Relaxed structures from a DFT study of interstitial As in ZnS (F-43m)

They can include metastable forms and reference structures, such as a clean host or a free molecule. Learned potentials proposed many of the starting structures, and made any amorphous part.

A periodic cell (AsS64Zn64, charge +2, atomic moments summing to 0.6 μB), relaxed in r2SCAN:
129
Lattice="-10.7802 0 10.7802 0 10.7802 10.7802 -10.7802 10.7802 0" pbc="T T T"
Zn -2.799 2.8 0.016
Zn -5.377 5.386 0.025
As -9.806 10.101 0.632
Zn -5.423 2.738 2.714
Zn -0.073 2.72 2.724
Zn -8.081 5.392 2.708
Zn -10.753 8.015 2.768
Zn -2.901 0.064 2.876
S -4.032 4.049 4.041
S -6.728 6.741 4.04
S -9.432 9.446 4.035
S -12.136 12.108 4.04
Zn -5.432 0.037 5.419
Zn -8.083 2.735 5.361
Zn -2.688 2.72 5.399
Zn -5.382 5.397 5.39
Zn -13.481 8.083 5.403
Zn -8.083 8.074 5.39
Zn -10.782 10.778 5.414
Zn -5.385 10.753 5.39
Zn -8.099 13.472 5.4
S -6.735 4.052 6.729
S -9.447 6.744 6.723
S -4.033 6.744 6.737
S -12.13 9.428 6.731
S -6.754 9.434 6.728
S -14.803 12.13 6.724
S -9.438 12.124 6.737
S -12.111 14.83 6.739
Zn -7.948 0.137 7.98
Zn -10.715 2.741 8.037
Zn -5.33 2.742 8.043
Zn -2.799 10.759 7.975
Zn -13.476 5.399 8.081
Zn -8.086 5.415 8.053
Zn -2.688 5.393 8.075
Zn -16.133 8.09 8.067
Zn -10.782 8.09 8.086
Zn -5.425 8.07 8.053
Zn -0.058 8.057 8.059
Zn -13.465 10.785 8.083
Zn -8.094 10.78 8.088
Zn -10.78 13.473 8.09
Zn -5.428 13.483 8.074
Zn -8.096 16.156 8.084
S -9.43 4.06 9.418
S -12.127 6.732 9.424
S -6.752 6.738 9.423
S -14.801 9.422 9.423
S -9.439 9.434 9.428
S -4.074 9.431 9.421
S -12.126 12.128 9.43
S -6.747 12.13 9.428
S -17.428 12.151 9.409
S -14.803 14.837 9.434
S -9.435 14.824 9.435
S -12.132 17.532 9.458
Zn -7.965 2.783 10.652
Zn -5.439 5.355 10.749
Zn -2.895 7.918 10.731
Zn -10.78 5.413 10.775
Zn -18.676 7.945 10.826
Zn -13.458 8.085 10.779
Zn -8.095 8.092 10.771
Zn -1.349 10.722 10.839
Zn -16.102 10.786 10.77
Zn -10.781 10.784 10.777
Zn -5.432 10.784 10.781
Zn -13.464 13.477 10.776
Zn -8.092 13.473 10.781
Zn -10.781 16.149 10.782
S -12.129 4.037 12.109
S -14.798 6.727 12.126
S -9.437 6.74 12.121
S -17.432 9.421 12.138
S -12.122 9.432 12.125
S -6.751 9.431 12.127
S -14.801 12.132 12.133
S -9.437 12.13 12.124
S -4.074 12.144 12.131
S -20.017 12.189 12.118
S -17.525 14.815 12.144
S -12.128 14.827 12.13
S -6.752 14.835 12.124
S -9.43 17.525 12.112
S -14.923 17.434 12.159
S -12.547 19.98 12.379
Zn -13.463 5.399 13.488
Zn -8.104 5.399 13.468
Zn -16.104 8.055 13.508
Zn -10.78 8.091 13.469
Zn -5.442 8.076 13.483
Zn -13.457 10.78 13.473
Zn -8.093 10.791 13.469
Zn -16.14 13.482 13.466
Zn -10.781 13.473 13.469
Zn -13.484 16.151 13.476
Zn -18.699 10.739 13.596
S -12.111 6.735 14.824
S -14.796 9.434 14.833
S -9.434 9.437 14.817
S -12.125 12.132 14.825
S -6.75 12.141 14.819
S -20.223 14.793 14.802
S -14.824 14.824 14.83
S -9.448 14.838 14.811
S -17.548 17.502 14.835
S -12.146 17.493 14.84
S -17.468 12.16 14.86
S -14.923 20.178 14.902
Zn -10.777 10.785 16.146
Zn -13.462 8.074 16.165
Zn -8.103 8.092 16.16
Zn -13.477 13.476 16.157
Zn -21.554 16.171 16.166
Zn -16.179 16.169 16.167
Zn -10.788 16.159 16.181
S -12.124 9.448 17.521
S -14.869 12.149 17.483
S -9.425 12.144 17.493
S -17.541 14.828 17.505
S -12.137 14.811 17.523
S -20.22 17.529 17.538
S -14.82 17.503 17.506
S -17.515 20.196 17.512
S -12.303 12.243 20.092
S -19.981 20.197 20.116
S -14.867 14.85 20.183
S -17.456 17.469 20.171

A periodic cell (AsS27Zn27, charge +1), relaxed in r2SCAN with forces of up to 0.22 eV/Å left:
55
Lattice="-8.0852 0 8.0852 0 8.0852 8.0852 -8.0852 8.0852 0" pbc="T T T"
Zn -5.384 2.696 2.698
Zn -2.762 5.424 2.712
Zn -5.526 8.275 2.756
S -6.679 6.724 3.989
S -9.46 9.456 4.031
S -4.04 4.009 4.076
Zn -7.916 8.218 5.205
Zn -0.096 5.406 5.331
Zn -10.789 5.442 5.408
Zn -5.385 5.4 5.394
Zn -10.776 10.764 5.427
S -8.958 6.592 6.455
S -6.659 3.966 6.728
S -4.057 6.757 6.724
S -6.705 9.496 6.706
S -9.47 12.136 6.739
S -12.253 9.419 6.787
As -11.627 7.302 7.597
Zn -8.012 10.902 8.03
Zn -5.585 13.393 8.006
Zn -7.944 5.279 8.101
Zn -2.72 5.426 8.079
Zn -9.502 8.02 8.149
Zn -5.392 8.121 8.06
Zn -0.07 8.103 8.071
Zn -13.51 10.8 8.195
S -9.51 4.127 9.383
S -6.731 6.758 9.428
S -4.057 9.449 9.42
S -14.948 9.491 9.439
S -12.138 12.16 9.446
S -9.463 14.832 9.44
S -6.761 12.118 9.485
S -12.509 6.663 9.609
S -9.186 9.631 9.582
Zn -8.191 2.797 10.76
Zn -5.386 5.433 10.798
Zn -2.724 8.109 10.763
Zn -10.808 10.837 10.786
Zn -8.121 13.506 10.782
Zn -8.002 8.101 10.874
S -9.487 6.781 12.086
S -12.142 9.482 12.11
S -9.45 12.146 12.135
S -14.867 12.167 12.098
S -12.128 14.852 12.137
S -6.718 9.47 12.172
Zn -13.474 10.861 13.426
Zn -5.471 8.048 13.456
Zn -10.816 8.124 13.463
Zn -8.111 10.806 13.474
S -9.468 9.456 14.805
S -12.154 12.155 14.818
S -14.947 14.816 14.791
Zn -10.819 10.795 16.144

A periodic cell (AsS27Zn27, charge +3), relaxed in r2SCAN with forces of up to 0.12 eV/Å left:
55
Lattice="-8.0852 0 8.0852 0 8.0852 8.0852 -8.0852 8.0852 0" pbc="T T T"
Zn -0.014 0.017 0.017
Zn -2.606 2.619 0.052
Zn -5.473 5.471 0.064
Zn -2.589 0.089 2.589
Zn -0.056 2.614 2.606
Zn -5.385 2.725 2.729
Zn -8.029 5.431 2.676
Zn -2.723 5.392 2.729
Zn -5.433 8.036 2.685
S -4.055 4.053 4.057
S -6.752 6.743 4.077
S -9.437 9.442 4.062
Zn -8.03 2.674 5.434
Zn -2.726 2.726 5.383
Zn -5.394 5.394 5.392
Zn -2.682 8.034 5.437
Zn -8.094 8.093 5.373
Zn -5.452 0.05 5.457
Zn -10.36 5.55 5.455
Zn -0.06 5.466 5.475
Zn -5.54 10.378 5.516
S -12.124 9.436 6.728
S -9.446 12.118 6.729
S -6.746 4.066 6.752
S -4.076 6.739 6.755
S -9.38 6.86 6.876
S -6.877 9.36 6.885
Zn -5.43 2.673 8.032
Zn -2.672 5.43 8.031
Zn -8.088 5.364 8.089
Zn -5.366 8.092 8.095
Zn -10.862 8.153 8.156
Zn -8.155 10.86 8.159
S -9.441 4.061 9.446
S -6.867 6.857 9.383
S -14.808 9.422 9.434
S -4.059 9.445 9.441
S -12.133 12.126 9.382
S -9.427 14.804 9.433
S -12.131 6.723 9.451
S -9.463 9.452 9.47
S -6.725 12.122 9.451
Zn -5.468 5.535 10.376
Zn -10.765 10.763 10.759
Zn -8.15 8.15 10.862
S -9.442 6.724 12.137
S -12.142 9.379 12.148
S -6.724 9.433 12.132
S -9.378 12.122 12.134
S -14.769 12.148 12.2
S -12.157 14.755 12.169
As -12.415 12.382 12.435
S -9.428 9.422 14.812
S -12.194 12.151 14.775
S -14.842 14.845 14.844

A periodic cell (AsS27Zn27, charge +3), relaxed in r2SCAN with forces of up to 0.13 eV/Å left:
55
Lattice="-8.0852 0 8.0852 0 8.0852 8.0852 -8.0852 8.0852 0" pbc="T T T"
Zn -5.397 5.399 0.034
Zn -5.392 2.737 2.699
Zn -8.068 5.402 2.702
Zn -10.762 8.107 2.714
Zn -5.359 8.067 2.744
Zn -2.72 5.445 2.75
Zn -8.331 10.434 2.828
S -4.03 4.048 4.044
S -6.747 6.753 4.053
S -9.559 9.325 4.233
Zn -5.362 5.433 5.342
Zn -5.46 0.058 5.447
Zn -8.041 8.049 5.443
Zn -5.299 10.726 5.447
Zn -2.759 2.767 5.463
Zn -0.094 5.498 5.469
S -6.73 4.063 6.703
S -4.032 6.746 6.726
S -9.513 6.788 6.731
S -12.127 9.42 6.774
S -6.75 9.456 6.753
S -9.421 12.13 6.761
Zn -8.194 5.422 7.846
Zn -5.384 2.664 7.975
Zn -2.617 5.468 8.023
Zn -5.294 8.19 7.984
Zn -2.711 10.724 8.04
Zn -0.032 8.077 8.071
Zn -8.073 10.817 8.126
Zn -10.806 8.112 8.162
S -9.428 9.452 9.44
S -12.107 12.146 9.43
S -6.734 12.142 9.45
S -9.372 4.034 9.49
S -12.13 6.733 9.454
S -6.754 6.715 9.464
S -14.835 9.439 9.481
S -4.031 9.434 9.465
S -9.432 14.839 9.466
As -6.8 4.202 9.919
Zn -4.806 5.945 10.483
Zn -10.726 10.781 10.835
Zn -8.142 8.17 10.861
S -9.446 6.768 12.143
S -6.718 9.45 12.126
S -12.117 9.451 12.121
S -9.416 12.148 12.139
S -14.969 12.04 12.155
S -12.062 14.91 12.277
Zn -8.089 10.779 13.447
Zn -10.781 8.127 13.482
Zn -10.759 13.417 13.497
S -9.41 9.442 14.819
S -12.124 12.134 14.855
S -14.823 14.82 14.852

A periodic cell (AsS27Zn27, charge +3), relaxed in HSE06:
55
Lattice="-8.0852 0 8.0852 0 8.0852 8.0852 -8.0852 8.0852 0" pbc="T T T"
As -0.849 0.873 0.85
Zn -5.353 2.748 2.719
Zn -5.344 8.018 2.714
Zn -2.937 0.247 2.938
Zn -8.005 5.33 2.891
S -4.028 4.113 4.028
S -6.735 6.786 4.069
S -9.393 9.499 4.064
Zn -2.718 8.014 5.34
Zn -5.354 0.132 5.351
Zn -2.721 2.748 5.351
Zn -7.984 2.755 5.374
Zn -10.728 5.447 5.369
Zn -5.388 5.432 5.386
Zn -8.091 8.118 5.427
S -6.731 4.099 6.734
S -9.427 6.765 6.73
S -4.07 6.785 6.735
S -12.085 9.479 6.73
S -6.715 9.46 6.717
S -9.365 12.212 6.734
Zn -10.835 2.83 8.049
Zn -5.372 2.754 7.984
Zn -2.892 5.326 8
Zn -13.282 5.451 7.969
Zn -8.043 13.751 8.043
Zn -8.076 5.456 8.075
Zn -10.746 8.121 8.07
Zn -5.427 8.117 8.089
Zn -8.075 10.705 8.073
S -9.401 4.064 9.402
S -12.088 6.763 9.406
S -6.729 6.764 9.427
S -14.836 9.386 9.365
S -9.423 9.452 9.425
S -4.062 9.497 9.394
S -12.146 12.092 9.441
S -6.734 12.212 9.367
S -9.475 14.799 9.472
Zn -10.749 5.425 10.746
Zn -5.367 5.447 10.727
Zn -8.07 8.119 10.745
Zn -8.05 2.833 10.836
Zn -10.767 10.768 10.767
S -9.406 6.761 12.086
S -12.108 9.414 12.108
S -6.731 9.48 12.086
S -14.717 12.132 12.089
S -9.44 12.093 12.15
S -12.151 14.835 12.154
Zn -7.97 5.452 13.28
Zn -13.449 10.753 13.447
S -12.088 12.13 14.719
S -14.746 14.821 14.746
S -9.359 9.375 14.837

A periodic cell (AsS27Zn27, charge +2, net moment 1 μB), relaxed in HSE06:
55
Lattice="-8.0852 0 8.0852 0 8.0852 8.0852 -8.0852 8.0852 0" pbc="T T T"
As -7.131 7.365 0.637
Zn -0.059 2.725 2.709
Zn -5.377 2.765 2.68
Zn -8.052 5.344 2.754
Zn -2.888 0.089 2.855
S -4.008 4.079 4.026
S -6.734 6.774 4.017
S -9.425 9.424 4.026
Zn -5.286 0.184 5.316
Zn -8.001 2.753 5.342
Zn -5.381 5.418 5.348
Zn -2.621 2.773 5.356
Zn -10.759 5.43 5.368
Zn -8.078 8.104 5.396
Zn -5.429 10.788 5.377
S -6.724 4.081 6.709
S -9.419 6.744 6.714
S -4.045 6.762 6.725
S -6.739 9.449 6.727
S -12.017 9.483 6.703
S -9.406 12.184 6.765
Zn -5.321 2.745 7.932
Zn -2.873 5.251 8.04
Zn -10.834 2.797 8.092
Zn -13.281 5.292 8.117
Zn -8.067 5.432 8.062
Zn -1.379 8.028 8.138
Zn -10.715 8.112 8.067
Zn -5.411 8.112 8.073
Zn -8.071 10.792 8.076
S -9.399 4.049 9.396
S -12.036 6.746 9.433
S -6.736 6.759 9.416
S -14.679 9.457 9.385
S -9.411 9.461 9.426
S -4.052 9.466 9.412
S -6.725 12.168 9.395
S -12.219 12.062 9.458
S -9.843 14.599 9.703
Zn -10.757 10.8 10.749
Zn -10.701 5.397 10.793
Zn -5.439 5.407 10.758
Zn -8.064 8.119 10.751
Zn -13.33 8.061 10.859
S -9.391 6.779 12.134
S -12.123 9.495 12.115
S -6.719 9.476 12.087
S -14.849 12.125 12.115
S -9.435 12.117 12.137
S -12.218 14.796 12.174
Zn -10.845 8.081 13.375
Zn -8.102 5.4 13.456
S -9.571 9.556 14.694
S -12.109 12.12 14.745
S -14.578 14.837 14.74

A periodic cell (AsS27Zn27, charge +1), relaxed in HSE06:
55
Lattice="-8.0852 0 8.0852 0 8.0852 8.0852 -8.0852 8.0852 0" pbc="T T T"
Zn -2.774 2.794 0.044
As -7.196 7.341 0.517
Zn -0.016 2.672 2.664
Zn -5.406 2.771 2.71
Zn -8.086 5.436 2.669
Zn -2.884 0.111 2.854
S -4.011 4.079 4.045
S -6.741 6.766 4.027
S -9.424 9.443 4.039
Zn -5.272 0.187 5.322
Zn -8.065 2.748 5.361
Zn -2.606 2.793 5.38
Zn -10.762 5.414 5.365
Zn -5.407 5.412 5.358
Zn -8.078 8.1 5.392
Zn -5.41 10.783 5.374
S -6.74 4.063 6.716
S -9.419 6.739 6.717
S -4.066 6.753 6.724
S -6.741 9.448 6.728
S -12.009 9.491 6.716
S -9.383 12.214 6.772
Zn -5.349 2.719 7.962
Zn -1.238 8.01 8.021
Zn -13.273 5.302 8.147
Zn -2.858 5.283 8.062
Zn -8.076 5.419 8.072
Zn -10.713 8.106 8.079
Zn -5.41 8.114 8.085
Zn -8.062 10.799 8.084
S -9.401 4.038 9.417
S -6.74 6.754 9.426
S -14.666 9.431 9.397
S -9.403 9.463 9.433
S -4.088 9.482 9.444
S -12.217 12.06 9.446
S -6.726 12.161 9.41
S -11.996 6.729 9.451
S -9.904 14.652 9.707
Zn -10.683 5.395 10.821
Zn -5.423 5.4 10.766
Zn -13.368 8.039 10.81
Zn -8.065 8.118 10.771
Zn -10.762 10.807 10.761
S -12.143 9.475 12.086
S -6.735 9.479 12.122
S -14.845 12.103 12.1
S -9.424 12.145 12.106
S -9.38 6.778 12.168
S -12.207 14.801 12.174
Zn -10.875 8.085 13.373
Zn -16.11 13.512 13.475
S -9.674 9.614 14.665
S -14.449 14.757 14.675
S -12.105 12.111 14.758

A periodic cell (AsS27Zn27, net moment 1 μB), relaxed in HSE06:
55
Lattice="-8.0852 0 8.0852 0 8.0852 8.0852 -8.0852 8.0852 0" pbc="T T T"
Zn -2.713 5.38 2.67
Zn -5.482 8.154 2.731
Zn -8.058 10.753 2.719
S -4.059 4.03 4.035
S -6.749 6.737 3.981
S -9.448 9.453 4.027
Zn -5.422 5.401 5.346
Zn -7.875 8.383 5.31
Zn -2.693 2.727 5.376
As -8.955 6.426 5.99
S -6.769 4.016 6.691
S -4.049 6.729 6.683
S -12.157 9.458 6.698
S -9.424 12.152 6.702
S -6.624 9.543 6.77
S -10.16 6.386 7.796
Zn -5.429 2.711 8.032
Zn -2.702 5.405 8.045
Zn -13.406 5.42 8.053
Zn -5.35 8.081 8.056
Zn -8.058 10.863 8.055
Zn -8.041 5.279 8.214
Zn -11.011 8.372 8.337
S -6.716 6.742 9.39
S -14.845 9.447 9.391
S -4.01 9.411 9.415
S -9.361 9.49 9.405
S -12.149 12.123 9.367
S -6.674 12.135 9.394
S -9.422 14.807 9.396
S -9.433 3.923 9.507
S -12.28 6.757 9.583
Zn -5.397 5.394 10.729
Zn -8.082 8.076 10.737
Zn -10.831 10.729 10.672
Zn -5.37 10.764 10.748
Zn -8.067 13.451 10.713
Zn -10.752 16.15 10.76
S -9.381 11.942 11.923
S -9.432 6.731 12.079
S -12.135 9.442 12.101
S -6.696 9.385 12.088
S -14.802 12.135 12.105
S -12.125 14.789 12.072
Zn -10.8 13.252 13.186
Zn -8.073 5.413 13.432
Zn -10.781 8.084 13.424
Zn -8.078 10.727 13.409
Zn -13.413 10.845 13.448
Zn -13.453 16.128 13.45
S -9.428 9.408 14.78
S -12.073 12.129 14.777
S -14.802 14.805 14.801
Zn -8.08 8.076 16.132
Zn -10.759 10.768 16.138

A periodic cell (AsS27Zn27, charge -1), relaxed in HSE06:
55
Lattice="-8.0852 0 8.0852 0 8.0852 8.0852 -8.0852 8.0852 0" pbc="T T T"
Zn -2.647 0.042 2.669
Zn -8.058 5.421 2.713
S -3.983 3.997 4.007
S -6.687 6.686 3.993
S -9.357 9.432 4.032
S -5.172 9.118 5.238
Zn -5.321 5.382 5.345
Zn -8.053 2.684 5.374
Zn -10.727 5.488 5.408
Zn -13.445 8.103 5.385
Zn -7.869 8.198 5.368
Zn -10.723 10.768 5.384
Zn -8.026 13.425 5.413
Zn -5.748 11.13 5.765
S -6.675 4.02 6.704
S -3.945 6.66 6.713
S -9.327 6.785 6.7
S -12.074 9.419 6.737
S -9.435 12.141 6.759
S -7.087 9.53 7.11
Zn -5.317 8.206 7.857
Zn -8.017 5.408 8.044
Zn -16.136 8.093 8.078
Zn -10.705 8.066 8.074
Zn -13.434 10.77 8.08
Zn -5.386 13.43 8.057
Zn -10.759 13.493 8.097
Zn -8.336 10.89 8.367
S -12.02 6.566 9.294
S -6.665 6.791 9.339
S -9.333 3.978 9.355
S -14.761 9.385 9.406
S -4.007 9.432 9.379
S -12.144 12.194 9.407
S -9.397 14.829 9.43
S -6.732 12.147 9.467
S -9.557 9.414 9.585
Zn -13.4 7.912 10.592
Zn -10.694 5.305 10.719
Zn -5.383 5.491 10.742
Zn -8.041 8.064 10.72
Zn -5.359 10.765 10.745
Zn -16.087 10.753 10.761
Zn -10.845 11.029 10.882
As -11.706 9.069 11.753
S -9.253 6.558 12.039
S -6.71 9.418 12.1
S -14.79 12.179 12.071
S -12.086 14.864 12.11
S -9.373 12.201 12.176
Zn -10.548 7.888 13.433
S -9.375 9.383 14.788
S -12.052 12.181 14.818
S -14.787 14.809 14.814
Zn -10.738 10.752 16.105

A periodic cell (AsS27Zn27, net moment 1 μB), relaxed in HSE06 with forces of up to 0.15 eV/Å left:
55
Lattice="-8.0852 0 8.0852 0 8.0852 8.0852 -8.0852 8.0852 0" pbc="T T T"
Zn -2.661 0.026 2.687
Zn -8.011 5.453 2.691
S -4.014 4.014 4.029
S -6.674 6.727 4.031
S -9.397 9.427 4.053
S -4.782 9.093 5.075
Zn -5.379 0.013 5.385
Zn -8.036 2.693 5.39
Zn -5.349 5.374 5.386
Zn -10.733 5.476 5.394
Zn -8.001 8.118 5.386
Zn -10.755 10.778 5.393
Zn -2.641 7.985 5.527
Zn -5.591 11.074 5.675
S -6.693 4.023 6.746
S -9.344 6.744 6.73
S -12.1 9.416 6.734
S -9.427 12.15 6.731
S -4.031 6.637 6.829
S -6.864 9.453 6.912
Zn -10.74 8.06 8.049
Zn -5.417 13.427 8.013
Zn -8.07 0.012 8.072
Zn -10.752 2.683 8.079
Zn -8.049 5.371 8.09
Zn -5.385 8.088 8.096
Zn -13.427 10.77 8.09
Zn -8.154 10.845 8.149
Zn -10.739 13.467 8.123
S -12.056 6.556 9.265
S -9.37 3.987 9.431
S -6.73 6.728 9.447
S -14.785 9.405 9.41
S -9.421 9.428 9.401
S -4.019 9.434 9.425
S -6.728 12.138 9.435
S -12.127 12.168 9.439
S -9.397 14.833 9.435
Zn -13.473 7.863 10.54
Zn -10.749 5.339 10.747
Zn -10.563 11.097 10.721
Zn -5.37 5.431 10.798
Zn -8.088 8.096 10.765
Zn -16.118 10.739 10.79
Zn -5.378 10.78 10.764
As -11.597 9.121 11.403
S -9.435 6.714 12.109
S -6.726 9.424 12.112
S -14.827 12.16 12.122
S -12.097 14.849 12.124
S -9.305 12.246 12.189
Zn -8.098 5.411 13.455
S -9.395 9.434 14.81
S -12.029 12.184 14.834
S -14.824 14.821 14.798

A periodic cell (AsS27Zn27, charge -3), relaxed in HSE06:
55
Lattice="-8.0852 0 8.0852 0 8.0852 8.0852 -8.0852 8.0852 0" pbc="T T T"
Zn -2.741 5.311 2.746
Zn -8.115 10.657 2.697
Zn -5.396 8.11 2.768
S -9.211 9.233 3.998
S -4.077 1.006 4.093
S -4.072 4.064 4.075
S -6.717 6.674 4.064
Zn -10.865 10.486 5.346
Zn -5.396 5.33 5.394
Zn -2.771 8.114 5.399
Zn -8.197 13.38 5.435
Zn -7.947 8.1 5.465
Zn -10.569 5.318 5.585
S -4.065 6.673 6.717
S -6.663 9.518 6.654
S -9.516 11.947 6.713
S -6.759 3.972 6.768
S -9.353 6.764 6.832
S -12.213 9.257 7.039
Zn -5.476 8.096 7.938
Zn -8.036 10.69 8.045
Zn -10.795 13.377 8.024
Zn -8.121 5.304 8.115
Zn -13.523 10.687 8.131
Zn -2.697 10.653 8.127
Zn -8.133 16.051 8.137
Zn -10.793 8.002 8.221
Zn -5.434 13.37 8.209
S -4.003 9.22 9.213
S -6.833 6.757 9.352
S -14.866 9.335 9.443
S -9.436 9.41 9.443
S -12.169 12.063 9.362
S -9.426 14.637 9.434
S -9.46 3.963 9.463
S -12.169 6.674 9.534
S -6.698 11.926 9.538
Zn -5.598 5.312 10.58
Zn -10.751 10.812 10.749
Zn -8.22 7.997 10.797
Zn -8.018 13.369 10.796
Zn -5.336 10.466 10.881
Zn -10.87 15.866 10.855
S -12.139 9.543 12.14
S -15.023 12.114 12.056
S -9.538 6.675 12.178
S -7.04 9.251 12.224
S -9.357 12.056 12.171
As -12.222 14.164 12.225
Zn -12.876 11.746 12.879
Zn -8.128 10.688 13.529
Zn -13.482 15.874 13.489
S -9.441 9.337 14.874
S -14.924 14.643 14.934
S -12.049 12.115 15.03

A periodic cell (AsS27Zn27, charge -2, net moment 1 μB), relaxed in HSE06 with forces of up to 0.13 eV/Å left:
55
Lattice="-8.0852 0 8.0852 0 8.0852 8.0852 -8.0852 8.0852 0" pbc="T T T"
Zn -2.63 0.059 2.651
Zn -8.049 5.426 2.703
S -3.962 3.988 3.986
S -6.673 6.679 3.996
S -9.333 9.459 4.004
Zn -5.319 0.031 5.348
Zn -5.309 5.361 5.334
Zn -7.81 8.255 5.33
Zn -10.69 5.479 5.386
S -5.392 9.269 5.425
Zn -10.704 10.766 5.381
Zn -7.885 13.322 5.441
Zn -6.061 11.307 6.082
S -6.669 4.016 6.699
S -3.961 6.67 6.696
S -9.319 6.772 6.667
S -12.045 9.41 6.729
S -9.45 12.143 6.762
S -7.332 9.244 7.348
Zn -5.293 8.274 7.8
Zn -8.011 5.433 8.04
Zn -16.105 8.1 8.045
Zn -2.673 5.426 8.08
Zn -10.68 8.035 8.073
Zn -13.412 10.767 8.066
Zn -8.359 10.92 8.386
S -12.052 6.548 9.273
S -6.638 6.779 9.337
S -9.322 3.99 9.353
S -14.74 9.374 9.384
S -3.978 9.459 9.355
S -12.108 12.184 9.387
S -9.381 14.841 9.411
S -6.731 12.148 9.473
S -9.614 9.407 9.645
Zn -13.372 7.897 10.6
Zn -10.675 5.337 10.71
Zn -5.365 5.482 10.707
Zn -8.043 8.031 10.705
Zn -16.048 10.781 10.726
Zn -5.354 10.764 10.725
Zn -10.882 10.981 10.911
As -11.904 9.158 11.952
S -14.702 12.142 11.977
S -9.226 6.536 12.085
S -6.697 9.409 12.072
S -9.358 12.184 12.14
S -12.052 14.861 12.075
Zn -10.558 7.88 13.405
Zn -8.037 10.765 13.437
S -11.957 12.144 14.729
S -9.358 9.379 14.768
S -14.743 14.868 14.783
Zn -13.483 13.333 16.012
Zn -10.7 10.785 16.074

A periodic cell (AsS27Zn27, charge +3), relaxed in DD-RSH-CAM:
55
Lattice="-8.0852 0 8.0852 0 8.0852 8.0852 -8.0852 8.0852 0" pbc="T T T"
As -0.854 0.869 0.855
Zn -5.357 2.756 2.707
Zn -5.345 8.012 2.712
Zn -2.932 0.244 2.933
Zn -8.01 5.329 2.898
S -4.027 4.114 4.027
S -6.739 6.79 4.073
S -9.389 9.502 4.065
Zn -2.716 8.008 5.341
Zn -5.357 0.131 5.355
Zn -7.981 2.745 5.384
Zn -2.709 2.757 5.355
Zn -10.728 5.446 5.365
Zn -5.386 5.433 5.384
Zn -8.093 8.12 5.431
S -6.732 4.105 6.735
S -9.43 6.764 6.731
S -4.074 6.788 6.738
S -12.079 9.482 6.727
S -6.715 9.464 6.716
S -9.359 12.227 6.735
Zn -5.381 2.743 7.981
Zn -10.83 2.823 8.04
Zn -2.899 5.326 8.006
Zn -13.281 5.458 7.96
Zn -8.049 13.756 8.049
Zn -8.078 5.457 8.078
Zn -10.746 8.123 8.07
Zn -5.431 8.118 8.092
Zn -8.074 10.709 8.072
S -14.85 9.357 9.349
S -9.398 4.058 9.398
S -12.085 6.763 9.404
S -6.729 6.763 9.431
S -9.423 9.457 9.425
S -4.063 9.5 9.389
S -12.153 12.082 9.441
S -6.735 12.227 9.361
S -9.486 14.816 9.483
Zn -10.746 5.419 10.742
Zn -5.363 5.446 10.727
Zn -8.071 8.121 10.745
Zn -8.041 2.826 10.832
Zn -10.769 10.765 10.77
S -9.405 6.762 12.082
S -12.107 9.409 12.107
S -6.728 9.483 12.079
S -14.711 12.131 12.088
S -9.44 12.082 12.156
S -12.153 14.836 12.156
Zn -7.961 5.459 13.279
Zn -13.446 10.748 13.445
S -12.088 12.129 14.712
S -14.76 14.852 14.759
S -9.343 9.346 14.85

A periodic cell (AsS27Zn27, charge +1), relaxed in DD-RSH-CAM:
55
Lattice="-8.0852 0 8.0852 0 8.0852 8.0852 -8.0852 8.0852 0" pbc="T T T"
Zn -2.771 2.799 0.037
As -7.214 7.331 0.511
Zn -0.01 2.659 2.655
Zn -5.402 2.769 2.706
Zn -8.082 5.437 2.666
Zn -2.893 0.107 2.87
S -4.01 4.08 4.045
S -6.738 6.768 4.027
S -9.42 9.443 4.039
Zn -5.269 0.204 5.326
Zn -8.062 2.75 5.361
Zn -2.591 2.803 5.378
Zn -10.762 5.413 5.361
Zn -5.398 5.419 5.362
Zn -8.077 8.097 5.393
Zn -5.414 10.784 5.371
S -6.737 4.071 6.713
S -9.421 6.739 6.716
S -4.049 6.76 6.73
S -6.74 9.447 6.727
S -11.991 9.5 6.715
S -9.375 12.225 6.78
Zn -5.353 2.712 7.951
Zn -1.28 7.996 8.03
Zn -2.865 5.267 8.074
Zn -8.076 5.419 8.072
Zn -10.71 8.104 8.081
Zn -5.406 8.114 8.084
Zn -8.06 10.796 8.084
Zn -13.271 5.305 8.154
S -9.395 4.037 9.416
S -6.738 6.756 9.424
S -14.686 9.412 9.365
S -9.403 9.464 9.434
S -4.078 9.481 9.439
S -6.724 12.16 9.408
S -11.986 6.727 9.457
S -12.233 12.046 9.451
S -9.923 14.636 9.731
Zn -10.67 5.392 10.828
Zn -5.426 5.397 10.768
Zn -13.378 8.034 10.793
Zn -8.064 8.117 10.77
Zn -10.76 10.809 10.763
S -12.156 9.479 12.074
S -6.736 9.483 12.118
S -14.854 12.102 12.099
S -9.419 12.148 12.104
S -9.372 6.783 12.176
S -12.224 14.797 12.186
Zn -10.877 8.095 13.36
Zn -16.098 13.52 13.485
S -9.668 9.617 14.659
S -14.441 14.775 14.69
S -12.11 12.115 14.752
